We ran DFT-PBEsol on CaZn₂PBi (No. 47) and found that its volume is 22.8 Å³ per atom.
We ran DFT-PBE on ordered Hf₀.₅Zr₀.₅N (No. 187) (under biaxial strain of +0.8% in the (0001) plane) and found that its volume is 12.1 Å³ per atom.
When zinc-blende ZnSe (+3% (111) biaxial strain, out-of-plane dimension fixed) is calculated with DFT-PBE, the mean distance to the nearest neighbour is 2.510 Å, the shortest distance from Zn to its first shell of neighbours is 2.510 Å and the longest distance from Zn to its first shell of neighbours is 2.542 Å.
We ran DFT-r2SCAN on Nb2VN3 (P-3m1) (at 3 GPa) and found that its density of states within about 0.2 eV of the Fermi level is 0.577 states/eV per atom.
We ran DFT-PBE on HfSi₃C₂Ge₂ (No. 156) (under 12 GPa) and found that its volume is 14.0 Å³ per atom.
When ReSn2S6 (P-3m1) is calculated with DFT (LDA), the theoretical band gap is 0.00 eV.
We ran PET-OMat-S+D3(BJ) (machine-learned potential) on AlB₃N₂P₂ (No. 44) (remark: without LO-TO splitting) and found that its top optical phonon is 1166 cm⁻¹.
When zinc-blende InSb (No. 216) (under biaxial strain of -1% in the (111) plane) is calculated with mBJ (remark: doubtful: the gap is so narrow that the bands may be crossed or inverted), the theoretical band gap is 0.13 eV. Experimentally, unstrained InSb (zinc blende, F-43m) has a band gap of 0.24 eV.
When diamond (C) is calculated with DFT-PBEsol (remark: without LO-TO splitting), the top optical phonon is 1306 cm⁻¹. In experiments on C (Fd-3m), the highest zone-centre phonon is 1332 cm⁻¹ (diamond, single crystal, T2g, Raman).
We ran PET-MAD-S 1.6 (machine-learned potential) on CsCl-type RuSi (No. 221) (under biaxial strain of +1.5% in the (110) plane) (remark: without LO-TO splitting) and found that its top optical phonon is 258 cm⁻¹.
When Au₂ZnSnTe₄ (No. 121) (+3.38% shear deformation between [110] and [001]) is calculated with DFT-PBEsol, the density of states at the Fermi level is 0.207 states/eV per atom, the energy relative to the unstrained cell is 2.395 meV/atom and the shear stress is 0.745 GPa.
We ran PET-MAD-S 1.6 (machine-learned potential) on InGa2Al2P5 (R3m) and found that its shear modulus (Hill average) is 43.61 GPa, its Young's modulus (Hill average) is 109.8 GPa, its elastic constant C11 is 140.8 GPa, its elastic constant C12 is 46.30 GPa, its elastic constant C13 is 37.68 GPa and its elastic constant C33 is 159.1 GPa.
When β-Si₃N₄ is calculated with DFT-r2SCAN (remark: without LO-TO splitting), the top optical phonon is 1069 cm⁻¹. When Si3N4 (P63/m) is measured, the highest zone-centre phonon is 1047 cm⁻¹ (Raman).
When ordered Sn₀.₅Si₀.₅Ge₂Pb (No. 38) (under biaxial strain of +0.75% in the (010) plane) is calculated with DFT-r2SCAN, the lattice constant a is 4.318 Å, the lattice constant b is 8.535 Å, the lattice constant c is 12.36 Å, the density is 6.208 g/cm³, the mean distance to the nearest neighbour is 2.566 Å and the shortest distance from Sn to its first shell of neighbours is 2.626 Å.
When AlBNP (No. 156) (under 5 GPa) is calculated with DFT-PBE, the elastic constant C33 is 416.4 GPa and the elastic constant C44 is 80.53 GPa.
We ran DFT-r2SCAN on ordered Si₀.₅Ge₀.₅ (No. 187) (under biaxial strain of -1.6% in the (0001) plane) (remark: doubtful) and found that its mean electronic relative permittivity is 12.61.